{"formula": "NbW7", "sg": "P4/mmm", "case": "at 4 GPa", "xc": "GGA-PBEsol", "average volume per atom [Å3/atom]": 15.7}
{"formula": "Au5Zn", "sg": "P-62m", "xc": "LDA", "average volume per atom [Å3/atom]": 16.3}
{"formula": "15R-SiC", "sg": "R3m", "case": "+0.8% uniaxial strain along [1-100]", "xc": "GGA-PBEsol", "average volume per atom [Å3/atom]": 10.4, "lab value": "unstrained SiC (P3m1): volume 10.33 Å³/atom (diffraction)"}
{"formula": "tetragonal Cs2SnCl2At2", "sg": "I4/mmm", "case": "at 2 GPa", "xc": "SCAN", "average volume per atom [Å3/atom]": 39.4}
{"formula": "tetragonal V2CrIr9", "sg": "P4/mmm", "xc": "r²SCAN", "average volume per atom [Å3/atom]": 13.8}
{"formula": "trigonal NiAg4Al5", "sg": "P3m1", "case": "-2% biaxial strain in the (0001) plane", "xc": "PET-OMat-S (machine-learned potential)", "average volume per atom [Å3/atom]": 15.7}
{"formula": "rhombohedral Cs3K2AuP2", "sg": "R-3m", "xc": "GGA-PBEsol", "average volume per atom [Å3/atom]": 33.4}
{"formula": "CsCl-type CaHg", "xc": "HSE12s+SOC", "average volume per atom [Å3/atom]": 27.2}
{"formula": "rhombohedral RhFeNi2O6", "sg": "R3", "case": "R3 order with 75% unlike pairs", "xc": "SevenNet-0 (machine-learned potential)", "average volume per atom [Å3/atom]": 10.5}
{"formula": "trigonal AgCo4Ni3", "sg": "P3m1", "case": "-2.25% biaxial strain in the (0001) plane", "xc": "GGA-PBEsol", "average volume per atom [Å3/atom]": 10.9}
{"formula": "monoclinic C5H4N2O2", "sg": "P2_1/m", "case": "at 1 GPa", "xc": "PET-OMAD-S+D3(BJ) (machine-learned potential)", "average volume per atom [Å3/atom]": 8.8, "lab value": "C5H4N2O2 (P21/m) at ambient pressure: volume 10.17 Å³/atom (293 K, diffraction)"}
{"formula": "Sc4SnSb2Se", "sg": "I-42m", "xc": "GGA-PBEsol", "average volume per atom [Å3/atom]": 32.7}